We ran r2SCAN on Li5NaN2 (space group No. 191) and found that its calculated direct gap E_g^dir is 0.62 eV.
We ran r2SCAN on SrB4O7 (space group No. 31) and found that its calculated band-gap energy is 8.0 eV. Measurements on it find an optical gap of 10.33 eV (orthorhombic Pmn21, optical absorption edge).